- NiAs-type manganese monoselenide: GGA-PBEsol V/N 18 A^3/atom [measured: MnSe (P63mc): volume 24.70 Å³/atom (diffraction)]
- NbTaK2O6 in Fm-3m, P = 2.5 GPa: PET-MAD-S 1.6+D3(BJ) (machine-learned potential) V/N 12 A^3/atom
- Ir2PtNiSi4 in Pm: SevenNet-0 (machine-learned potential) V/N 14 A^3/atom
- B2 TiRu in Pm-3m, at 4.5 GPa: GGA-PBEsol V/N 14 A^3/atom [measured: TiRu (Pm-3m) at ambient pressure: volume 14.42 Å³/atom (diffraction)]
- h-BN in P63/mmc, started as P63/mmc: vdW-DF-C09 V/N 9 A^3/atom [measured: volume 9.04 Å³/atom (diffraction)]
- antifluorite dirubidium sulfide in Fm-3m: DFT-LDA V/N 36 A^3/atom [measured: volume 37.31 Å³/atom (diffraction)]
- diniobium pentoxide (Nb2O5) in Pmm2, +1.5% (001) biaxial strain: PET-MAD-S 1.6 (machine-learned potential) V/N 13 A^3/atom [measured: unstrained Nb2O5 (C2/c): volume 11.91 Å³/atom (diffraction)]
- YAH (yttrium monoaluminate): GGA-PBEsol V/N 12 A^3/atom [measured: volume 12.34 Å³/atom (diffraction)]
- scheelite-type bismuth orthoarsenate: MACE-MPA-0 (machine-learned potential) V/N 13 A^3/atom [measured: volume 12.58 Å³/atom (diffraction)]
- AlGaO3 in R3c, P = 2.5 GPa: MACE-MPA-0 (machine-learned potential) V/N 9 A^3/atom
- AlGa3In2Sb6 in Pmm2: GGA-PBEsol V/N 31 A^3/atom
- WTaS4 in P-6m2, +0.5% (0001) biaxial strain: optB88-vdW V/N 19 A^3/atom
- Li3SrGaTe4 in P-43m: PET-OMAD-S (machine-learned potential) V/N 31 A^3/atom
- Ga5AlP5As in Cm, +0.5% biaxial strain in the (001) plane: MACE-MPA-0 (machine-learned potential) V/N 21 A^3/atom
- AuBe in P213: GGA-PBEsol V/N 13 A^3/atom [measured: volume 12.71 Å³/atom (diffraction)]
- In2CaSi2O8 in P-3c1: GGA-PBE V/N 15 A^3/atom
- DyNi4P2 in P42/mnm: GGA-PBE V/N 13 A^3/atom
- ZrMo5N6 in C2/m, +1% biaxial strain in the (010) plane: PET-OMAD-S (machine-learned potential) V/N 10 A^3/atom
- BiMnTl4F9 in Pmc2_1: PBE+U V/N 19 A^3/atom
- Ge2SbGaTe5 in P3m1, -0.5% biaxial strain in the (0001) plane: rev-vdW-DF2 V/N 28 A^3/atom
- Ga2In3P3As2 in Imm2: PET-OMat-S (machine-learned potential) V/N 25 A^3/atom
- TiHfSr2O6 in Amm2, under uniaxial strain of +1.2% in the [100] direction: GGA-PBEsol V/N 13 A^3/atom
- HfNbCN in P4/mmm: GGA-PBEsol V/N 11 A^3/atom
- Tl2LiBiCl6 in P4/mmm: GGA-PBE V/N 31 A^3/atom